Calculated properties

LDA run on AlBiBrS₄Sb [Cm] finished: mean atomic volume = 22.2 Å³/atom
PBEsol run on BaSrO4 [Cmmm], +1% biaxial strain in the (100) plane finished: mean atomic volume = 15.2 Å³/atom
BLYP run on YRuIrGa2 [I-4m2] finished: mean atomic volume = 19.2 Å³/atom
r²SCAN run on YAu2Tl [Fm-3m] finished: mean atomic volume = 21.8 Å³/atom
PBEsol run on GaHfRh₂ [Immm] finished: mean atomic volume = 15.1 Å³/atom
PBEsol run on LiInF4 [Cmmm] finished: mean atomic volume = 12.2 Å³/atom; vs measured: LiInF4 (Pbcn): volume 11.54 Å³/atom (diffraction)
vdW-DF3-opt1 run on C₂Co₄CuFeSc₂ [I4/mmm], at 4 GPa finished: mean atomic volume = 10.7 Å³/atom
HSE06 run on AlCu₂Ti [Fm-3m], +1% (110) biaxial strain finished: mean atomic volume = 13.7 Å³/atom; vs measured: unstrained AlCu2Ti (Fm-3m): volume 13.66 Å³/atom (diffraction)